Zn4Al3GaAs4O4 (P1, #1) was studied in MACE-MPA-0 (machine-learned potential), where its ΔEf equals -1.0 eV/atom.

GeTiO4 (Cmmm, #65) was studied in GGA-PBEsol, where its modulus of rigidity (Hill average) equals 121.7 GPa, its aggregate Young's modulus Y (VRH) equals 309.7 GPa, its Hill-averaged Poisson ratio equals 0.272, its longitudinal sound speed in the polycrystalline material equals 8.696 km/s and its aggregate shear-wave velocity VS equals 4.865 km/s.

TiNbGa2 (P4/mmm) was studied in r²SCAN, where its e-ph resistivity at 300 K (I ∥ ab) equals 16.21 uOhm cm, its ρph(300 K) along c equals 19.93 uOhm cm, its λep equals 0.443 and its conduction-electron mean free path at 300 K equals 8.003 nm.

Within LDA, Mg2NiAu (Fm-3m) is found to have a V/N of 15 A^3/atom.

Within LAK, NiAs-type NbS (P63/mmc) (-1.5% biaxial strain in the (10-10) plane) is found to have a computed Eg of 0.0 eV.

Within GGA-PBEsol, Ca4H5F3 (P-43m, #215) is found to have a V/N of 13 A^3/atom.

InGa2Al3As6 (P3m1, #156) was studied in SOGGA, where its ΔEf equals -0.3 eV/atom.

Within r²SCAN, thortveitite-type Y2Si2O7 is found to have a D_calc of 4.007 g cm⁻³, a mean distance to the closest neighbouring atom of 1.740 Å, a lattice parameter a of 6.885 Å, a unit-cell parameter b of 8.991 Å, a cell length c of 4.733 Å and a β angle of the conventional unit cell of 101.8 degrees. Measurements on it find a density of 4.02 g/cm³ (β, theoretical (X-ray) density) and a = 6.875, b = 8.97, c = 4.721 Å (powder diffraction, on the paper's own axes).

Within GGA-PBEsol, Ag2AlGaS4 (I-4, #82) is found to have a V/N of 21 A^3/atom.

AlB2-type BaGa2 was studied in rev-vdW-DF2, where its lowest optical-branch frequency at the BZ center (negative for an imaginary mode) equals 74.01 cm^-1.

MgSc2Cu (P4/mmm, #123) was studied in GGA-PBEsol, where its elastic constant C44 equals 53.40 GPa, its free-carrier plasma energy averaged over all directions equals 3.632 eV, its unscreened plasma energy in the basal plane equals 3.636 eV, its free-carrier plasma energy in the c direction equals 3.625 eV, its direction-averaged ρλ equals 14.51 10⁻¹⁶ Ω m² and its basal-plane ρλ equals 14.79 10⁻¹⁶ Ω m².

Within MACE-MPA-0 (machine-learned potential), GaSbTa2O8 (P2) (remark: doubtful: the cell and its end members may not have kept one structure) is found to have an E_mix (ref. SbTaO4 and GaTaO4, both Pnc2) of 21.85 meV atom⁻¹.

Within LDA, HfZr2TiO8 (Cmm2, #35) is found to have a computed Eg of 2.7 eV.

ordered GeS0.25Se0.75 (Pmmm, #47) was studied in optB86b-vdW, where its computed Eg equals 0.0 eV. In the lab, GeS0.25Se0.75 (alloy, Pnma) shows a band gap of 1.27 eV (nanostructure, diffuse reflectance).

Within GGA-PBEsol, SnPbGeTe3 (Cc) is found to have a D_calc of 7.111 g cm⁻³, a mean distance to the closest neighbouring atom of 2.936 Å, a lattice parameter a of 7.641 Å, a unit-cell parameter b of 13.15 Å, a cell length c of 7.671 Å and a β angle of the conventional unit cell of 108.8 degrees.

Within MACE-MPA-0 (machine-learned potential), SrPdP (P-6m2, #187) is found to have a modulus of rigidity (Hill average) of 34.54 GPa, an aggregate Young's modulus Y (VRH) of 89.94 GPa, an elastic constant C11 of 146.4 GPa, an elastic constant C12 of 80.48 GPa, an elastic constant C13 of 38.96 GPa and an elastic constant C33 of 100.2 GPa.

Within HSE, AlNiCu4 (P4/mmm) is found to have an electronic density of states near the Fermi level (within about 0.2 eV) of 0.270 states/eV per atom.

RuPt3 (I4/mmm, #139) (lattice fixed to that of RuIr3) was studied in r2SCAN+D3(BJ)-ATM, where its electronic density of states near the Fermi level (within about 0.2 eV) equals 1.135 states/eV per atom and its avg. Fermi velocity vF equals 4.123 10⁵ m/s.

Within PET-MAD-S 1.6 (machine-learned potential), Ti2Al (P-62m, #189) is found to have a V/N of 17 A^3/atom.

Within OFR2, ordered YTe0.5Se0.5 (P4mm, #99) is found to have a V/N of 26 A^3/atom.

Within GGA-PBEsol, Ti5Ni3 (P4/mmm, #123) is found to have a bulk modulus of 155 GPa.

Within r²SCAN, Cs2TeCl4I2 (I4/mmm) (at 3 GPa) is found to have a V/N of 32 A^3/atom.

Within HSE, VAs2 (P6422, #181) is found to have a V/N of 15 A^3/atom.

Within TM, Pb4CdS5 (I4/m, #87) is found to have a computed Eg of 0.9 eV.